Task: estimate the HSE06+D3 result for Zn2BaAs2 (Pnma).
Answer: calculated direct band gap 0.71 eV, mass per unit volume 6.29 g cm⁻³ and formation energy with respect to competing phases -131 meV per atom

Task: estimate the r²SCAN result for HfSnC6 (P63mc).
Answer: calculated direct band gap 0.57 eV

Q: What does HSE give for B2O3 (boric oxide) (P3121)?
A: The calculated direct band gap is 8.28 eV.

Q: What does HSE06+D3 give for WMo3Se8 (P-6m2)?
A: The calculated direct band gap is 1.91 eV, the mass per unit volume is 8.10 g cm⁻³ and the formation energy with respect to competing phases is 1 meV per atom.

Q: What does HSE give for Ba3C4N2 (P21/c)?
A: The calculated direct band gap is 3.04 eV.

Task: estimate the HSE result for AlSiSe (R-3m).
Answer: calculated direct band gap 2.32 eV

Task: estimate the HSE result for Be2NOF5 (P212121).
Answer: calculated direct band gap 5.64 eV

Task: estimate the HSE result for FeBa2SbS5 (Pnma).
Answer: calculated direct band gap 2.30 eV
As measured, it has a band gap of 0.95 eV (orthorhombic Pnma, powder, UV-vis-NIR absorption).

Task: estimate the HSE result for InLaBa3P4 (P-43n).
Answer: calculated direct band gap 1.40 eV, mass per unit volume 4.66 g cm⁻³ and formation energy with respect to competing phases 95 meV per atom

Q: What does HSE give for SnAu2BaS4 (I222)?
A: The calculated direct band gap is 1.85 eV.

Q: What does HSE give for WBa3C3 (P63)?
A: The calculated direct band gap is 0.57 eV.

Q: What does r2SCAN+U give for NiCo2As2O8 (C2/m)?
A: The calculated direct band gap is 2.65 eV and the calculated band gap including spin-orbit coupling is 2.65 eV.